{"formula": "PbSn4S5", "sg": "R-3m", "xc": "DFT-PBEsol", "remark": "without LO-TO splitting", "highest phonon wavenumber at q = 0 (without LO–TO splitting) [cm^-1]": 230}
{"formula": "BaTi2O5 (barium dititanate)", "sg": "C2", "xc": "DFT-HSE06", "remark": "without LO-TO splitting", "highest phonon wavenumber at q = 0 (without LO–TO splitting) [cm^-1]": 915, "experiment": "highest zone-centre phonon 881.5 cm⁻¹ (confocal Raman)"}
{"formula": "LiSrAs", "sg": "P-6m2", "xc": "HISS+SOC", "remark": "without LO-TO splitting", "highest phonon wavenumber at q = 0 (without LO–TO splitting) [cm^-1]": 406}
{"formula": "Sn3NbS8", "sg": "P-3m1", "case": "at 1 GPa", "xc": "rVV10", "remark": "without LO-TO splitting", "highest phonon wavenumber at q = 0 (without LO–TO splitting) [cm^-1]": 326}
{"formula": "Cd5OS4", "sg": "I-4m2", "xc": "DFT-HSE06", "remark": "without LO-TO splitting", "highest phonon wavenumber at q = 0 (without LO–TO splitting) [cm^-1]": 357}
{"formula": "L10 PtV", "case": "(001) in-plane biaxial strain of -2%", "xc": "MEAM (force field)", "remark": "without LO-TO splitting", "highest phonon wavenumber at q = 0 (without LO–TO splitting) [cm^-1]": 258}
{"formula": "W2C3", "sg": "P63/mmc", "case": "on the lattice of W2N3", "xc": "rVV10", "remark": "without LO-TO splitting", "highest phonon wavenumber at q = 0 (without LO–TO splitting) [cm^-1]": 700}
{"formula": "GaAg2CaGe", "sg": "I4mm", "case": "lattice parameters set to SrAg2GaGe values", "xc": "DFT-HSE06", "remark": "without LO-TO splitting", "highest phonon wavenumber at q = 0 (without LO–TO splitting) [cm^-1]": 212}